Formula & Symmetry & System & observed & Functional & Remark & Result \\
\hline
Ba2ZnGa3Al4 & No. 21 & Li_Ga (5-fold site), substitution level 1/9 & - & r2SCAN & - & lattice constant a 6.368 Å; lattice constant b 6.369 Å; lattice constant c 11.21 Å; mean distance from the doped site to its 5 nearest neighbours 2.761 Å; change in volume per atom 0.971 % \\
Cr & Pm-3n & Si substituting for Cr (14-fold site), 1 in 32 & - & r2SCAN & - & lattice constant a 4.509 Å; mean distance from the doped site to its 14 nearest neighbours 2.621 Å; change in volume per atom -0.001 % \\
SnGe3Se3Te & No. 8 & - & - & r2SCAN & - & lattice constant a 14.79 Å; lattice constant b 4.065 Å; lattice constant c 6.991 Å; density 5.592 g/cm³; mean distance to the nearest neighbour 2.663 Å; β of the conventional cell 97.99 ° \\
Zr3Pd4Ge2Si2 & C2/m & - & - & r2SCAN & - & lattice constant a 7.912 Å; lattice constant b 13.31 Å; lattice constant c 4.003 Å \\
TiV & No. 129 & - & - & r2SCAN & - & lattice constant a 3.065 Å; lattice constant c 6.496 Å \\
WNiSi & - & film, in (001) orientation,, approximately 10 Å thick, indexed in the unit cell of the ordered structure & - & PBEsol & - & lattice constant a 3.603 Å; lattice constant b 5.991 Å; mean distance to the nearest neighbour 2.346 Å; height between the outermost atoms 9.223 Å \\
GeSi2 & P63/mmc & - & - & r2SCAN & - & lattice constant a 3.880 Å; lattice constant c 19.25 Å \\
MgPt7Ge2Bi2 & No. 69 & Al_Ge, substitution level 1/4 & - & r2SCAN & - & lattice constant a 5.585 Å; lattice constant b 5.586 Å; lattice constant c 30.25 Å; mean distance from the doped site to its 5 nearest neighbours 2.481 Å; change in volume per atom -0.117 % \\
TiNb15 & No. 221 & - & - & r2SCAN & - & lattice constant a 6.598 Å \\
Mg2Hf2Pt3 & No. 166 & Ta_Hf, substitution level 1/8 & - & r2SCAN & - & lattice constant a 4.582 Å; lattice constant c 21.76 Å; mean distance from the doped site to its 13 nearest neighbours 2.990 Å; change in volume per atom -0.414 % \\
Zr2AgSe4 & No. 141 & Au_Ag, substitution level 1/4 & - & r2SCAN & - & lattice constant a 7.911 Å; lattice constant c 11.24 Å; mean distance from the doped site to its 4 nearest neighbours 2.562 Å; change in volume per atom -0.270 % \\
chalcopyrite CuBS2 & - & Fe_B, substitution level 1/8 & - & r2SCAN & - & lattice constant a 5.013 Å; lattice constant c 9.270 Å; mean distance from the doped site to its 4 nearest neighbours 2.229 Å; change in volume per atom 3.539 % \\
FeSi-type PtAl & - & Ir_Pt, substitution level 1/16 & - & r2SCAN & - & lattice constant a 4.875 Å; mean distance from the doped site to its 7 nearest neighbours 2.583 Å; change in volume per atom -0.170 % \\
KLi6IrO6 & No. 166 & - & a = 8.196, c = 7.1 Å (stuffed α-Li6UO6 type) & r2SCAN & - & lattice constant a 8.152 Å; lattice constant c 7.107 Å \\
TiSi4C5 & No. 44 & B_C (next to 4 Si), substitution level 1/25 & - & r2SCAN & - & lattice constant a 3.124 Å; lattice constant b 15.84 Å; lattice constant c 4.438 Å; mean distance from the doped site to its 4 nearest neighbours 1.974 Å; change in volume per atom 0.951 % \\
Ca2Ru3O8 & No. 1 & F_O (site 7 of 8), substitution level 1/16 & - & r2SCAN & - & lattice constant a 4.975 Å; lattice constant b 6.239 Å; lattice constant c 6.344 Å; mean distance from the doped site to its 2 nearest neighbours 2.122 Å; change in volume per atom 0.636 % \\
MnRh2Ga & Fm-3m & - & - & r2SCAN & - & lattice constant a 6.021 Å; density 10.05 g/cm³; mean distance to the nearest neighbour 2.607 Å; shortest distance between two atoms 2.607 Å \\
Cd5Hg2ZnS8 & Cm & - & - & r2SCAN & - & lattice constant a 15.25 Å; lattice constant b 4.117 Å; lattice constant c 14.29 Å \\
In4Ga2PAs5 & No. 6 & Ge_Ga (site 1 of 2), dopant: Ge, 12.5% & - & r2SCAN & doubtful: the k-mesh, or the interpolation on it, may be too coarse & lattice constant a 7.296 Å; lattice constant b 4.204 Å; lattice constant c 10.27 Å; mean distance from the doped site to its 4 nearest neighbours 2.512 Å \\
inverse trirutile Cr2WO6 & P42/mnm & - & a = 4.582, c = 8.87 Å (diffraction) & r2SCAN & not the ground state & lattice constant a 4.578 Å; lattice constant c 8.886 Å \\
Pt & No. 225 & - & a = 3.92 Å (cubic), density 21.45 g/cm³ (native platinum) & r2SCAN & - & lattice constant a 3.944 Å; density 21.12 g/cm³; mean distance to the nearest neighbour 2.789 Å; mean distance from Pt to its 12 nearest neighbours 2.789 Å \\
RbNa2Au3Bi2 & No. 166 & Cs_Rb, substitution level 1/4 & - & r2SCAN & doubtful: the k-mesh, or the interpolation on it, may be too coarse & lattice constant a 5.871 Å; lattice constant c 23.93 Å; mean distance from the doped site to its 18 nearest neighbours 4.098 Å; change in volume per atom 2.080 % \\
In2PAs & No. 8 & - & - & r2SCAN & - & lattice constant a 14.09 Å; lattice constant b 4.247 Å; lattice constant c 14.71 Å \\
YRu2Ga2B & No. 123 & - & - & r2SCAN & - & lattice constant a 4.158 Å; lattice constant c 5.410 Å \\